First-principles data

PdNiGeSi (Pmm2), at 3 GPa by PBE => density of states within about 0.2 eV of the Fermi level 0.310 states/eV per atom, mean Fermi velocity 6.149 10⁵ m/s
LiAuTaCl6 (R3, no. 146), -3% [1-100] uniaxial strain by LDA (remark: doubtful: the average over energy may be far from the value at the Fermi level itself, and can even change the other way) => density of states within about 0.2 eV of the Fermi level 0.610 states/eV per atom
KTaSe3 (Pm-3m) by PW91 => density of states within about 0.2 eV of the Fermi level 0.429 states/eV per atom
lanthanum hexaboride (Pm-3m, no. 221), biaxial ε∥ = -1.5%, (001) plane by vdW-DF-cx => density of states within about 0.2 eV of the Fermi level 0.123 states/eV per atom
AgIn4 (C2/m), on the lattice of CuIn4 by PBEsol => density of states within about 0.2 eV of the Fermi level 0.426 states/eV per atom
Pd2NiPtGe4 (Pm, no. 6), biaxial ε∥ = +1.5%, (100) plane by PBEsol => density of states within about 0.2 eV of the Fermi level 0.314 states/eV per atom, energy relative to the unstrained cell 4.192 meV/atom, mean in-plane stress, positive in tension 2.720 GPa
L12 Fe3Ga, biaxial ε∥ = +1.5%, (001) plane by r2SCAN => density of states within about 0.2 eV of the Fermi level 0.403 states/eV per atom, mean Fermi velocity 3.659 10⁵ m/s, spin polarisation near the Fermi level -38.10 %, largest spin moment on one atom 2.615 μB, energy relative to the unstrained cell 1.134 meV/atom, mean in-plane stress, positive in tension 0.943 GPa; vs observed: unstrained Fe3Ga (Fm-3m): ordered moment 2.5 μB (for Fe)
ordered Ni3Ge0.5Si0.5 (P4/mmm, no. 123), biaxial ε∥ = -2%, (001) plane by LDA (remark: doubtful: the average over energy may be far from the value at the Fermi level itself, and can even change the other way) => density of states within about 0.2 eV of the Fermi level 0.443 states/eV per atom
RuCoNiSi6 (P3m1, no. 156), biaxial ε∥ = -0.75%, (0001) plane by optB88-vdW => density of states within about 0.2 eV of the Fermi level 0.386 states/eV per atom
In2AlAsBi2 (P3m1, no. 156), at p = 2 GPa by PBE+D3(BJ) => density of states within about 0.2 eV of the Fermi level 0.068 states/eV per atom
HfTa3C4 (Pm-3m, no. 221), at p = 7.5 GPa by PBE => density of states within about 0.2 eV of the Fermi level 0.280 states/eV per atom
HfIr2NiSi4 (Pm, no. 6) by LAK => density of states within about 0.2 eV of the Fermi level 0.427 states/eV per atom
Bi2CrIrO6 (P4mm) by PBE (remark: doubtful) => density of states within about 0.2 eV of the Fermi level 0.141 states/eV per atom, spin polarisation near the Fermi level 68.21 %
Zr3Co3Ge2Si (P-6) by RPBE => density of states within about 0.2 eV of the Fermi level 0.677 states/eV per atom, spin polarisation near the Fermi level 13.13 %, largest spin moment on one atom 0.498 μB
GaVS4 (Cmmm, no. 65), at p = 10 GPa by RPBE => density of states within about 0.2 eV of the Fermi level 0.385 states/eV per atom
W4Cr (R-3m, no. 166) by PBE => density of states within about 0.2 eV of the Fermi level 0.545 states/eV per atom